GGA-PBEsol run on Ni3Co2Fe [P4mm, tetragonal] finished: lattice constant a = 2.446 Å, lattice constant c = 10.55 Å, density = 9.203 g/cm³, mean distance to the nearest neighbour = 2.442 Å, shortest distance between two atoms = 2.435 Å
PBE+D3(BJ) run on Mo3WS8 [P-6m2, hexagonal], substitutional Br impurity at the S site (site 1 of 4), Br doping level: 4.17% finished: lattice constant a = 3.151 Å, lattice constant c = 24.31 Å, mean distance from the doped site to its 3 nearest neighbours = 2.632 Å, change in volume per atom = 0.733 %
DFT-LDA run on Au2Sc3CsTe6 [C2/m, monoclinic] finished: lattice constant a = 17.29 Å, lattice constant b = 4.146 Å, lattice constant c = 10.33 Å, density = 6.855 g/cm³, mean distance to the nearest neighbour = 2.855 Å, β of the conventional cell = 110.9 °
GGA-PBE run on Al4InP3As2 [Cm, monoclinic], substitutional Ge impurity at the P site (next to 4 Al), 1/9 substitution finished: lattice constant a = 6.994 Å, lattice constant b = 4.041 Å, lattice constant c = 16.59 Å, mean distance from the doped site to its 4 nearest neighbours = 2.487 Å, change in volume per atom = 1.118 %
GGA-PBE run on Al4La [I4/mmm, tetragonal] finished: lattice constant a = 4.346 Å, lattice constant c = 11.27 Å, density = 3.849 g/cm³, mean distance to the nearest neighbour = 2.758 Å, shortest distance between two atoms = 2.570 Å [expt.: a = 4.48 Å (D1_3), density = 4.08 g/cm³ (tetragonal, X-ray density)]
DFT-LDA run on silicon carbide (SiC) [R-3m, rhombohedral] finished: lattice constant a = 3.057 Å, lattice constant c = 15.86 Å, density = 3.112 g/cm³, mean distance to the nearest neighbour = 1.738 Å, shortest distance between two atoms = 1.589 Å [expt.: SiC (phase not stated): density = 3.2 g/cm³ (fiber)]
GGA-PBE run on Bi2Sb4Se3Te6, substitutional Sn impurity at the Sb site (site 1 of 2) in a sheet, Sn doping level: 25% finished: lattice constant a = 4.228 Å, lattice constant b = 22.19 Å, height between the outermost atoms = 7.255 Å, mean distance from the doped site to its 6 nearest neighbours = 3.020 Å, change in area per atom = -0.524 %
GGA-PBE run on Pd2GeSi [P21/m, monoclinic] finished: lattice constant a = 5.748 Å, lattice constant b = 3.500 Å, lattice constant c = 6.304 Å, density = 8.211 g/cm³, mean distance to the nearest neighbour = 2.480 Å, β of the conventional cell = 90.03 °
GGA-PBE run on Hg3Pd7Ba2O14 [C2/m, monoclinic] finished: lattice constant a = 10.77 Å, lattice constant b = 6.438 Å, lattice constant c = 10.97 Å, β of the conventional cell = 90.65 °
PBE+D3(BJ) run on In4Se3S [P3m1] finished: lattice constant a = 3.992 Å, lattice constant c = 16.73 Å
r²SCAN run on GeTi3O8 [C2/m] finished: lattice constant a = 9.092 Å, lattice constant b = 5.881 Å, lattice constant c = 4.551 Å
rVV10 run on W4SeTe7 [Pm, monoclinic], substitutional Cr impurity at the W site (site 3 of 4), Cr doping level: 12.5% (remark: doubtful) finished: lattice constant a = 6.166 Å, lattice constant b = 3.560 Å, lattice constant c = 14.10 Å, mean distance from the doped site to its 6 nearest neighbours = 2.665 Å, change in volume per atom = -0.808 %
r²SCAN run on ZrReSi [P31m], Hf substituting for Zr, 1 in 9 finished: lattice constant a = 6.971 Å, lattice constant c = 3.415 Å, mean distance from the doped site to its 11 nearest neighbours = 2.862 Å, change in volume per atom = -0.251 %
GGA-PBEsol run on Al3Cu2 [I4/mmm, tetragonal] finished: lattice constant a = 2.756 Å, lattice constant c = 18.17 Å, density = 5.008 g/cm³, mean distance to the nearest neighbour = 2.603 Å, shortest distance between two atoms = 2.600 Å
GGA-PBE run on LiMgP [P-62m, hexagonal], substitutional Te impurity at the P site (next to 3 Li and 6 Mg), Te doping level: 5.56% finished: lattice constant a = 6.599 Å, lattice constant c = 3.883 Å, mean distance from the doped site to its 9 nearest neighbours = 2.881 Å, change in volume per atom = 2.295 %
GGA-PBEsol run on CuAl, (100) slab, ca. 9 Å thick finished: lattice constant a = 4.056 Å, lattice constant b = 6.833 Å, mean distance to the nearest neighbour = 2.452 Å, height between the outermost atoms = 7.340 Å
GGA-PBEsol run on NbTiGe2 [Cmmm, orthorhombic] finished: lattice constant a = 3.607 Å, lattice constant b = 4.680 Å, lattice constant c = 7.592 Å, density = 7.413 g/cm³, mean distance to the nearest neighbour = 2.600 Å, shortest distance between two atoms = 2.581 Å
DFT-LDA run on M'-YTaO4 [P2/c] finished: lattice constant a = 5.067 Å, lattice constant b = 5.348 Å, lattice constant c = 5.242 Å, density = 7.858 g/cm³, mean distance to the nearest neighbour = 1.966 Å, β of the conventional cell = 96.69 ° [expt.: a = 5.109, c = 5.296 Å (powder, synchrotron X-ray diffraction, on the paper's own axes); YTaO4 (M' monoclinic, P2/c): density = 7.55 g/cm³ (lightly doped phosphor)]
GGA-PBEsol run on ZnCdSe2 [P3m1, trigonal] finished: lattice constant a = 4.121 Å, lattice constant c = 6.825 Å
GGA-PBEsol run on CuLiBr2 [Pmn21, orthorhombic] finished: lattice constant a = 4.024 Å, lattice constant b = 6.959 Å, lattice constant c = 6.577 Å, density = 4.152 g/cm³, mean distance to the nearest neighbour = 2.441 Å, shortest distance between two atoms = 2.423 Å
PBE+D3(BJ) run on BiSb3Se3Te3 [Cm, monoclinic], substitutional P impurity at the Se site (site 2 of 3), 1/9 substitution finished: lattice constant a = 7.184 Å, lattice constant b = 4.135 Å, lattice constant c = 19.47 Å, mean distance from the doped site to its 3 nearest neighbours = 2.673 Å, change in volume per atom = -1.694 %
r²SCAN run on AlIn2Sb3 [P3m1, trigonal] finished: lattice constant a = 4.547 Å, lattice constant c = 11.14 Å, density = 5.179 g/cm³, mean distance to the nearest neighbour = 2.752 Å, shortest distance between two atoms = 2.671 Å
GGA-PBE run on Ti2CGe MAX phase, substitutional Sc impurity at the Ti site, 1/16 substitution finished: lattice constant a = 3.107 Å, lattice constant c = 13.04 Å, mean distance from the doped site to its 3 nearest neighbours = 2.234 Å, change in volume per atom = 1.307 %
DFT-LDA run on Ba3W2O9 [R-3c], K substituting for Ba, 1 in 6 finished: lattice constant a = 10.03 Å, lattice constant c = 13.71 Å, mean distance from the doped site to its 12 nearest neighbours = 2.922 Å, change in volume per atom = 0.223 %